{"compound": "rock-salt EuTe", "method": "DFT-HSE06", "Debye temperature [K]": 189, "expt.": "Debye temperature 189 K (NaCl type, from elastic constants)"}
{"compound": "Gd2Ba3P4S16", "space_group": "Pbcn", "method": "DFT (LDA)", "volume [Å³/atom]": 23.2, "expt.": "volume 24.87 Å³/atom (293 K, diffraction)"}
{"compound": "KI", "space_group": "Fm-3m", "method": "PET-MAD, Reuss's bound at 300 K, on a structure that the potential relaxed and DFT didn't", "bulk modulus [GPa]": 10, "expt.": "bulk modulus 11.51 GPa (NaCl structure, ultrasonic)"}
{"compound": "Bi3FeMo2O12", "space_group": "C2/c", "method": "DFT-PBEsol", "formation energy [eV/atom]": -1.65}